First-principles data

## YPdHgTe (Cmcm), ISPIN = 1
DFT (r2SCAN) results
mean atomic volume: 23.3 A^3/atom

## GaAl₃O₆ (R3), pH: 7
a Pourbaix diagram (r²SCAN, with tabulated energies of ions and oxides) results
Pourbaix decomposition energy at pH 7 and 1.23 V: 0.02 eV/atom
fraction of non-O, non-H atoms dissolved or released as gas at pH 7 and 1.23 V: 0.00 %
volume of O-bearing solid corrosion products normalized to the volume of material consumed (pH 7, 1.23 V): 1.9